Computed values

Ta2NbMn8Al in P3m1 by PBE -> largest on-site spin moment 1.060 μ_B
ScInP2 in P4/mmm by r2SCAN -> calculated bandgap energy 0.00 eV
MgPtTiO4 in Imma by PBEsol -> d_max from Mg to its first coordination shell 2.062 Å
RuFeBr6, sheet, in-plane strain: +0.8%, biaxial by PET-OMat-S (machine-learned potential) -> total energy per atom referenced to zero strain 1.113 meV/atom, average in-plane stress (tensile positive) -0.358 N/m
niobium mononitride in Fm-3m by LDA -> V/N 10.3 Å3/atom [experiment: volume 10.57 Å³/atom (diffraction)]
LiCaN in Pnma by PBEsol -> V/N 14.0 Å3/atom
Ga3PAs2 in P3m1 by GFN1-xTB (tight binding) -> C44 28.55 GPa, ν (Hill average) 0.277, empirically estimated Vickers hardness 4.821 GPa, polycrystalline longitudinal sound velocity 4.741 km s⁻¹, S-wave velocity of the polycrystalline material 2.635 km s⁻¹, Debye temperature from elastic wave velocities 305.2 K
Co2Ag3Cu in P2/m, at 3 GPa by PBEsol -> V/N 13.6 Å3/atom
ordered Sc0.8In0.2N in R-3m, +1% (0001) biaxial strain by LDA -> a-axis length 3.204 Å, c 38.31 Å, density 5.332 g/cm^3, average nearest-neighbor distance ⟨dNN⟩ 2.237 Å, minimum first-shell distance around N 2.216 Å, d_max from N to its first coordination shell 2.293 Å
W3MoO12 in I4mm, -1.6% uniaxial strain along [110] by r2SCAN (remark: doubtful) -> hole effective mass (harmonic mean over directions) 1.592 mₑ
Sr3Zr2SnO9 in P4/mmm by MACE-MPA-0 (machine-learned potential) -> lowest optical-branch frequency at the BZ center (negative for an imaginary mode) -60.16 cm-1
ordered Sn0.375Si0.625 in C2/c, -3.6% [100] uniaxial strain by PBE -> total energy per atom referenced to zero strain 11.90 meV/atom, uniaxial stress σ (positive in tension) -4.171 GPa
HfMo3N4 in P2/m, -3% (001) biaxial strain by LAK -> density of states N(E) averaged over approximately EF ± 0.2 eV 0.418 states/eV per atom
SnSi2O6 in C2, +1.5% biaxial strain in the (001) plane, other dimensions held by PBEsol -> calculated bandgap energy 3.33 eV
CaAl2Ge2 in P-3m1, on the lattice of CaAl2Si2 by PBEsol (remark: doubtful) -> ωp (basal plane) 2.295 eV, c-axis unscreened plasma energy 1.599 eV
MnFe2Al in I4/mmm, +1.5% (100) biaxial strain by PBE -> largest on-site spin moment 2.151 μ_B